First-principles data

crystal, symmetry, system, functional, remark, result, experimental value
MgSiN2, I-42d, pressure: 15 GPa, GGA-PBEsol, -, volume 9.8 Å³ per atom, -
HgSe, P4_2/mnm, -, r2SCAN+D3(BJ)-ATM, -, energy of formation -0.20 eV per atom, "HgSe (sphalerite, F-43m): formation enthalpy = -58.6 kJ/mol"
Y2BiSbSe6, Pm, fixed Y2BiSbS6 cell, LDA, -, theoretical smallest direct gap 0.690 eV, -
In2Al2AsBi3, P3m1, -, PET-MAD-S 1.6+D3(BJ) (machine-learned potential), -, elastic constant C44 17.76 GPa; Poisson's ratio (Hill average) 0.296; longitudinal speed of sound in a polycrystal 3.429 km/s; transverse speed of sound in a polycrystal 1.846 km/s; elastic Debye temperature 192.9 K, -
SrPdF6, Fm-3m, -, r²SCAN, -, static permittivity 4.2, -
rutile-type SiO2, -, -, GGA-PBEsol, -, lowest optical phonon at the zone centre (negative if imaginary) 216.7 cm⁻¹; mean lattice thermal conductivity at 300 K 82.84 W/(m K); lattice thermal conductivity across the c axis at 300 K 64.79 W/(m K); lattice thermal conductivity along the c axis at 300 K 118.9 W/(m K); mean lattice thermal conductivity at 300 K with a single isotope of each element 84.70 W/(m K), "thermal conductivity = 80 W/(m K) (single crystal, 295 K, time-domain thermoreflectance)"
D019 Fe3Sn, P6_3/mmc, -, HSE, -, volume 14.8 Å³ per atom, volume = 13.98 Å³/atom (diffraction)
W2NbIr, Ama2, -, r2SCAN+D3(BJ)-ATM, -, energy of formation -0.16 eV per atom, -
RuCu, Pmma, -, PBEsol+SOC, -, theoretical band gap 0.00 eV, -
GeSn2, P3m1, +3% uniaxial strain along [0001], r²SCAN, -, theoretical band gap 0.00 eV, -
MgScNO, P4/mmm, pressure: 6 GPa, TM, -, volume 10.3 Å³ per atom, -
ScGa3, Fm-3m, -, LDA, -, density of states within about 0.2 eV of the Fermi level 0.671 states/eV per atom; mean Fermi velocity 6.632 10⁵ m/s, -
AlInO2Cl2, Pmm2, -, SevenNet-l3i5+D3(BJ) (machine-learned potential), -, shear modulus (Hill average) 23.47 GPa; Young's modulus (Hill average) 57.28 GPa; Poisson's ratio (Hill average) 0.220, -
Pd3HgO6, Cmmm, fixed Pd3ZnO6 cell, LDA, -, theoretical band gap 0.00 eV, -
MgCdPb2As4, I-4, fixed MgCdPb2P4 cell, r²SCAN, without LO-TO splitting, top optical phonon 338 cm⁻¹, -
Ca2Pd3Au, R-3m, -, AM05, -, energy of formation -0.68 eV per atom, -
ordered Sn0.5Ge0.4Si0.1, R3m, -, LDA, -, energy of formation 0.12 eV per atom, -
AgHg2AlTe4, I-42m, -, r²SCAN, -, energy of formation -0.32 eV per atom, -
ordered Ga0.5Al0.5P, R-3m, "ε_biax = +3% in the (0001) plane, all other strains zero", r²SCAN, -, "energy relative to the unstrained cell 21.47 meV/atom; mean in-plane stress, positive in tension 5.270 GPa", -
NbZn2Ga, P4/mmm, -, MS2, -, density of states within about 0.2 eV of the Fermi level 0.213 states/eV per atom; mean Fermi velocity 7.531 10⁵ m/s, -
KRhSe2, R3m, +1.5% equibiaxial strain in (0001), HSE12, -, "theoretical smallest direct gap 2.215 eV; energy relative to the unstrained cell 4.515 meV/atom; mean in-plane stress, positive in tension 2.086 GPa", -
ScGeTe3, P-31m, -, PET-OMat-S+D3(BJ) (machine-learned potential), without LO-TO splitting, top optical phonon 292 cm⁻¹, -
GaAl3BAs5, R3m, "-2.25% biaxial strain in the (0001) plane, other dimensions held", HSE, -, "theoretical smallest direct gap 1.054 eV; energy relative to the unstrained cell 13.58 meV/atom; mean in-plane stress, positive in tension -4.800 GPa", -
ScZrRhCu, F-43m, pressure: 3 GPa, r²SCAN, -, volume 16.8 Å³ per atom, -